Simulation summary

Al3BiAsSb [P3m1]
functional: PET-OMat-S (machine-learned potential)
remark: without LO-TO splitting
highest Γ-point phonon frequency: 342 cm-1

trigonal Mo2 Ni1 Pd2 Si4 [P3m1, trigonal]
functional: MS2
remark: doubtful: it includes the strain energy of another functional's geometry
formation enthalpy: 0.1 eV atom⁻¹

tetragonal ordered Ge2.5Si0.5N4 [I-4, tetragonal], (001) in-plane biaxial strain of +2%
functional: r2SCAN meta-GGA
length of lattice vector a: 6.901 Å
c-axis lattice parameter: 6.566 Å
density: 5.346 g/cm³
mean NN distance: 1.812 Å
minimum first-shell distance around N: 1.760 Å
largest N–ligand distance in the first coordination shell: 1.878 Å

monoclinic Ge1 S6 Si1 Sn1 [Cc, monoclinic], (001) in-plane biaxial strain of -1%
functional: LAK
remark: doubtful
harmonic average of the effective mass of holes over crystal directions: 1.337 m0

monoclinic C1 Ge2 Si1 [Cm, monoclinic], +3% axial strain in the [001] direction
functional: r2SCAN meta-GGA
length of lattice vector a: 11.59 Å
unit-cell edge length b: 3.536 Å
c-axis lattice parameter: 6.457 Å
density: 4.713 g/cm³
mean NN distance: 2.083 Å
minimum first-shell distance around Si: 1.930 Å

trigonal Bi2 Ca1 Mg2 [P-3m1, trigonal]
functional: DFT (PBEsol)
length of lattice vector a: 4.731 Å
c-axis lattice parameter: 7.597 Å
density: 5.712 g/cm³
mean NN distance: 2.986 Å
experiment: a = 4.724, c = 7.651 Å (173 K, diffraction), density 5.8 g/cm³ (Al2CaSi2 type, direct density measurement)

hexagonal Hf1 N3 Zr2 [P-6m2, hexagonal]
functional: DFT (PBEsol)
density of states within about 0.4 eV of the Fermi energy: 0.255 states/eV per atom

orthorhombic Al5 In1 P6 [Pmm2, orthorhombic], in the InAl5As6 lattice
functional: DFT (PBEsol)
remark: doubtful
effective mass of electrons: 0.37 m0

rhombohedral Hf1 O6 Sc2 Sr1 [R32, rhombohedral]
functional: DFT-LDA
remark: doubtful: it includes the strain energy of another functional's geometry
formation enthalpy: -3.6 eV atom⁻¹

HfSiO4 [Cmmm]
functional: DFT (PBEsol)
relative permittivity ε_r (electronic contribution, averaged over directions): 4.319
isotropically averaged refractive index n(λ → ∞): 2.078
experiment: HfSiO4 (phase not stated): electronic permittivity 3.8

Y2CdS4 thiospinel, under 0.5 GPa pressure
functional: DFT (PBEsol)
harmonic average of the effective mass of holes over crystal directions: 0.484 m0

orthorhombic Cr1 Li1 O4 Si1 [Pnma, orthorhombic]
functional: PBE+U
largest single-site spin moment (m_max): 2.950 μB

trigonal Co1 Ni1 Si6 Ti1 [P3m1, trigonal], sheared by +4.5% between the [0001] and [11-20] axes
functional: r2SCAN meta-GGA
density of states within about 0.2 eV of the Fermi energy: 0.226 states/eV per atom

GeH [P-3m1], on the lattice of SiH
functional: GW (G0W0@PBE)
calculated minimum vertical band gap: 2.803 eV

monoclinic Bi2 O8 Si1 W1 [Pm, monoclinic]
functional: rev-vdW-DF2
remark: doubtful
effective mass of electrons: 1.16 m0

alpha-Sn [Fd-3m], -1.6% uniaxial strain along [001]
functional: GFN1-xTB (tight binding)
ΔE vs. the undeformed cell: 0.957 meV/atom
uniaxial normal stress (compression negative): -0.539 GPa

orthorhombic C4 Er1 Hf1 [Pmmm, orthorhombic]
functional: PET-OMat-S (machine-learned potential)
VRH shear modulus G: 73.67 GPa
Young's modulus E in the Hill approximation: 192.6 GPa
Hill-averaged Poisson ratio: 0.307
polycrystalline longitudinal sound velocity: 5.003 km s⁻¹
polycrystalline shear wave velocity: 2.641 km s⁻¹
Debye characteristic temperature from elastic data: 403.8 K

trigonal Cd1 Te3 Zn2 [P3m1, trigonal], +1% axial strain in the [1-100] direction
functional: DFT (PBE)
average transverse strain: -0.281 %

orthorhombic ordered In0.5Ga0.5P0.25Sb0.75 [Amm2, orthorhombic], (001) in-plane biaxial strain of +1.6%
functional: DFT (PBE)
ΔE vs. the undeformed cell: 3.155 meV/atom
average in-plane stress (tensile positive): 0.978 GPa

trigonal Hf2 Mo1 N3 [P-3m1, trigonal], in the Hf2ZrN3 lattice
functional: DFT (PBE)
density of states within about 0.2 eV of the Fermi energy: 0.479 states/eV per atom

monoclinic Hf1 Se2 Sn1 Te2 [Pm, monoclinic], (100) in-plane biaxial strain of -1.2%
functional: r2SCAN+D3(BJ)
largest Te–ligand distance in the first coordination shell: 2.942 Å
ε_zz (z normal to the (100) plane): 0.818 %

beta-potassium carbonate [C2/c, monoclinic], +1% axial strain in the [010] direction
functional: r2SCAN meta-GGA
remark: doubtful
harmonic average of the effective mass of holes over crystal directions: 4.484 m0

Al3PAsSb [P3m1]
functional: PBE0
calculated minimum vertical band gap: 2.055 eV

fluorite-type strontium fluoride, (001) in-plane biaxial strain of -1.5%
functional: PET-OMat-S+D3(BJ) (machine-learned potential)
ΔE vs. the undeformed cell: 3.079 meV/atom
average in-plane stress (tensile positive): -2.040 GPa

rhombohedral IGZO [R3m, rhombohedral], (0001) in-plane biaxial strain of -0.8%
functional: DFT (PBE)
length of lattice vector a: 3.329 Å
c-axis lattice parameter: 26.30 Å
density: 6.193 g/cm³
mean NN distance: 2.005 Å
minimum first-shell distance around Zn: 1.994 Å
largest Zn–ligand distance in the first coordination shell: 2.013 Å
experiment: InGaZnO4 (R-3m): density 6.1 g/cm³ (single crystal, epitaxial film, X-ray reflectivity)

tetragonal Ba2 O6 Sn1 Ti1 [P4/mmm, tetragonal], -2.4% (100) biaxial strain, out-of-plane dimension fixed
functional: PET-OMat-S (machine-learned potential)
ΔE vs. the undeformed cell: 19.20 meV/atom
average in-plane stress (tensile positive): -9.840 GPa

ZrO2 [Pca21]
functional: PBEsol+D3(BJ)
relative permittivity ε_r (electronic contribution, averaged over directions): 5.526
isotropically averaged refractive index n(λ → ∞): 2.351
experiment: ZrO2 (phase not stated): electronic permittivity 4.8 (from refractive index squared), refractive index 2.13

tetragonal lanthanum aluminate [I4/mcm, tetragonal], +2% axial strain in the [001] direction
functional: DFT (PBE)
length of lattice vector a: 5.352 Å
c-axis lattice parameter: 7.815 Å
density: 6.346 g/cm³
mean NN distance: 2.046 Å
minimum first-shell distance around La: 2.542 Å
largest La–ligand distance in the first coordination shell: 2.911 Å
experiment: unstrained LaAlO3 (perovskite, R-3c): density 6.532 g/cm³ (from unit-cell volume)

α-tungsten trioxide [P4/ncc, tetragonal]
functional: rSCAN
remark: doubtful: it includes the strain energy of another functional's geometry
total-energy difference E − E_P1: -46.03 meV/atom

rhombohedral Ga1 In1 S3 [R3c, rhombohedral]
functional: DFT (PBE)
VRH shear modulus G: 17.12 GPa
Young's modulus E in the Hill approximation: 47.46 GPa
elastic constant C11: 115.4 GPa
elastic constant C12: 72.17 GPa
elastic constant C13: 37.81 GPa
elastic constant C33: 105.1 GPa

trigonal Cd1 Mg4 O6 Sn1 [P-3m1, trigonal]
functional: HSE06@PBE
calculated energy gap: 1.3 eV

InGa4AlP6 [P3m1]
functional: DFT (PBE)
density: 3.859 g/cm³
mean NN distance: 2.401 Å
length of lattice vector a: 3.933 Å
c-axis lattice parameter: 19.48 Å
average of the 4 shortest interatomic distances from the P site: 2.419 Å